Task: estimate the r2SCAN+rVV10 result for monoclinic PtGe$_{2}$O$_{4}$ [P2$_{1}$/c].
Answer: density ρ 8.080 g/cm^3, ⟨d$_{NN}$⟩ 1.879 Å, unit-cell edge length a 4.879 Å, b-axis lattice constant 5.937 Å, unit-cell edge length c 6.350 Å and β angle of the conventional unit cell 115.4 degrees

Q: What does DFT-r2SCAN give for orthorhombic MoAg [Pmma]?
A: The atomic volume is 16 Å^3/atom.

Task: estimate the revTPSS result for K2NiF4-type Sr$_{2}$SnO$_{4}$ [I4/mmm].
Answer: atomic volume 15 Å^3/atom

Q: What does PBEsol+SOC give for cubic ZrIrCo$_{4}$ [F$\bar{4}$3m]?
A: The net spin moment is 1.0 Bohr magnetons per atom.

Task: estimate the DFT-HSE06 result for hexagonal Ti$_{4}$Al$_{3}$ [P6/mmm] (-1% uniaxial strain along [11-20]).
Answer: atomic volume 16 Å^3/atom

Task: estimate the vdW-DF-C09 result for tetragonal BaPbTe$_{2}$ [P4/mmm].
Answer: elastic Debye temperature θ$_{D}$ 153.2 K

Task: estimate the DFT-r2SCAN result for rhombohedral Zr$_{2}$Mo$_{2}$C$_{3}$N [R$\bar{3}$m].
Answer: atomic volume 12 Å^3/atom

Q: What does PBEsol+U give for delafossite AgScO2 [R-3m]?
A: The calculated E$_{g}$ is 2.2 eV.
As measured, AgScO2 (R-3m) has an optical gap of 3.8 eV (powder, diffuse reflectance).

Task: estimate the rev-vdW-DF2 result for trigonal HfZrNb$_{2}$N$_{4}$ [P3m1] (on the lattice of HfZrRu2N4).
Answer: ⟨d$_{NN}$⟩ 2.107 Å and avg. NN distance at the Nb site (3 neighbors) 2.062 Å

Q: What does r2SCAN+rVV10 give for monoclinic SnPb$_{7}$Se$_{4}$Te$_{4}$ [Pm] (-1.6% biaxial strain in the (010) plane)?
A: The atomic volume is 31 Å^3/atom.

Q: What does PET-OMat-S (machine-learned potential) give for orthorhombic In$_{4}$GaAs$_{3}$Sb$_{2}$ [Imm2] (remark: without LO-TO splitting)?
A: The highest optical phonon frequency at Γ is 160 1/cm.

Q: What does DFT-HSE06 give for orthorhombic Ag$_{2}$Cu$_{7}$ [Immm]?
A: The ΔH$_{f}$ is 0.0 eV/atom.

Task: estimate the mBJ result for monoclinic In$_{2}$Ti$_{2}$O$_{7}$ [C2/m].
Answer: calculated E$_{g}$ 4.5 eV

Q: What does HSE12s give for Pt3Mn4 [R3] (remark: not the ground state)?
A: The electronic DOS in a window of about ±0.2 eV centered on the Fermi energy is 0.334 states/eV per atom, the spin polarization ratio near the Fermi energy is -22.23 % and the largest atomic spin magnetic moment is 4.560 μ_B.

Task: estimate the r2SCAN+rVV10 result for tetragonal YFe$_{2}$Al$_{2}$ [I4/mmm] (remark: doubtful: it includes the strain energy of another functional's geometry).
Answer: ΔH$_{f}$ -0.1 eV/atom

Task: estimate the HSE06+D3(BJ) result for triclinic C$_{26}$H$_{8}$I$_{2}$F$_{14}$N$_{2}$O$_{4}$ [P$\bar{1}$].
Answer: calculated E$_{g}$ 2.4 eV

Task: estimate the SevenNet-l3i5 (machine-learned potential) result for monoclinic HfZrTi$_{2}$O$_{8}$ [Pm].
Answer: ΔH$_{f}$ -3.2 eV/atom

Task: estimate the DFT-r2SCAN result for ScB12 [Fm-3m].
Answer: unit-cell edge length a 7.403 Å, density ρ 2.860 g/cm^3, ⟨d$_{NN}$⟩ 1.771 Å, shortest bond length from Sc to its first coordination sphere 2.750 Å and longest Sc bond length in the first coordination shell 2.750 Å
Measurements on it find a = 7.422 Å (UB12 type, X-ray powder diffraction) and a density of 2.836 g/cm³ (cubic, X-ray density).

Task: estimate the MACE-MPA-0 (machine-learned potential) result for rhombohedral MnIr$_{2}$Al$_{4}$ [R$\bar{3}$m].
Answer: lowest optical phonon frequency at Γ (imaginary shown as negative) 78.92 1/cm

Task: estimate the DFT-PBEsol result for tetragonal Hf$_{5}$Hg$_{4}$Al [P4/mmm].
Answer: ΔH$_{f}$ -0.2 eV/atom

Task: estimate the DFT-PBEsol result for trigonal Hf$_{2}$Zr$_{2}$CN$_{3}$ [P3m1].
Answer: atomic volume 12 Å^3/atom

Q: What does MACE-MPA-0 (machine-learned potential) give for Sr2PdAuIn4 [Amm2]?
A: The bulk modulus B is 43 GPa.

Task: estimate the DFT-r2SCAN result for rhombohedral HfTaV$_{2}$O$_{6}$ [R3] (at 15 GPa).
Answer: atomic volume 11 Å^3/atom

Task: estimate the r2SCAN+D3(BJ) result for monoclinic C$_{11}$H$_{7}$N [P2$_{1}$].
Answer: electron effective mass 2.99 mₑ

Task: estimate the DFT-PBEsol result for tetragonal PtPd$_{2}$In [P4/mmm].
Answer: lowest optical phonon frequency at Γ (imaginary shown as negative) 111.1 1/cm

Task: estimate the DFT-r2SCAN result for trigonal Al$_{3}$CoNi [P3m1] (on the lattice of Al3NiPt).
Answer: electronic DOS in a window of about ±0.2 eV centered on the Fermi energy 0.618 states/eV per atom, VRH shear modulus G 74.18 GPa, E$_{VRH}$ 177.0 GPa, elastic constant C$_{11}$ 191.3 GPa, elastic constant C$_{12}$ 54.02 GPa and elastic constant C$_{13}$ 40.50 GPa

Q: What does DFT-r2SCAN give for monoclinic Pb$_{6}$S$_{5}$Se [C2/m] (remark: doubtful)?
A: The directional harmonic mean hole mass ⟨1/m$_{h}$*⟩⁻¹ is 0.148 mₑ.

Q: What does rev-vdW-DF2 give for orthorhombic MnTe$_{2}$ [Cmce] (-0.8% biaxial strain in the (001) plane)?
A: The electronic DOS in a window of about ±0.2 eV centered on the Fermi energy is 0.719 states/eV per atom, the spin polarization ratio near the Fermi energy is -19.56 %, the largest atomic spin magnetic moment is 2.829 μ_B, the MAE (positive for easy axis) is 0.606 meV/atom, the K$_{MCA}$ (> 0 for an easy axis) is 3.813 MJ/m³ and the orbital moment m$_{orb}$ of the most strongly magnetic element is 0.070 μ_B.
Experiment gives unstrained MnTe2 (pyrite, Pa-3) an ordered moment of 5 μB (for Mn).

Q: What does DFT-HSE06 give for CoNi [R-3m] (remark: doubtful: it includes the strain energy of another functional's geometry)?
A: The ΔH$_{f}$ is -0.1 eV/atom.

Q: What does DFT-PBEsol give for hexagonal Ni$_{8}$AgAu$_{3}$ [P$\bar{6}$m2]?
A: The electronic DOS in a window of about ±0.4 eV centered on the Fermi energy is 1.713 states/eV per atom and the largest atomic spin magnetic moment is 0.444 μ_B.

Q: What does r2SCAN+D3(BJ) give for triclinic C$_{8}$H$_{26}$Ga$_{2}$N$_{4}$ [P$\bar{1}$] (remark: doubtful: the cell isn't fully relaxed)?
A: The calculated E$_{g}$ is 3.9 eV.

Task: estimate the PET-OMat-S (machine-learned potential) result for tetragonal Nb$_{3}$W$_{4}$Mo [I4/mmm] (I4/mmm order with 42% unlike pairs).
Answer: ΔH$_{f}$ 0.0 eV/atom